## lanthanum orthotantalate (LaTaO4) in #13, -0.5% [001] uniaxial strain
PBE0 results
calculated direct band gap: 6.583 eV

## 2H-tungsten(IV) selenide, +1% [11-20] uniaxial strain
LAK results
calculated direct band gap: 1.702 eV
lab value: WSe2 (P63/mmc): smallest direct gap = 1.69 eV (as the energy of the A exciton, extrapolated to 0 K, by reflectance contrast spectroscopy, on a flake 20 nm thick)

## Li7TaO6 in R3
RPBE results
calculated direct band gap: 4.793 eV

## 2H-germanium
mBJ results
calculated direct band gap: 0.432 eV

## sodium lithium niobium oxide NaLiNb2O6 in #146, -1.5% [0001] uniaxial strain
DFT (LDA) results
calculated direct band gap: 3.087 eV

## BaCdF2Cl2 in R-3m
DFT-PBE results
calculated direct band gap: 3.039 eV

## Ga2AlNP2 in Imm2, at 20 GPa
HSE06@PBE results
calculated direct band gap: 1.390 eV

## magnesium silicon nitride (MgSiN2) in #156
DFT (LDA) results
calculated direct band gap: 1.825 eV
lab value: MgSiN2 (Pna21): smallest direct gap = 6.35 eV (film, optical transmittance)

## β-Zr2N2S, -1.5% [1-100] uniaxial strain
DFT (LDA) results
calculated direct band gap: 1.597 eV

## HgZnS2 in P63mc, +6.75% shear strain between [1-100] and [0001]
HSE06@PBE results
calculated direct band gap: 1.373 eV

## GaAsP2, nanosheet, +1.5% uniaxial strain along the shortest lattice vector, other dimensions fixed
DFT (r2SCAN) results
calculated direct band gap: 0.599 eV

## Sr2SbCl in P3m1, on the lattice of Ca2SbCl
DFT (r2SCAN) results
calculated direct band gap: 1.527 eV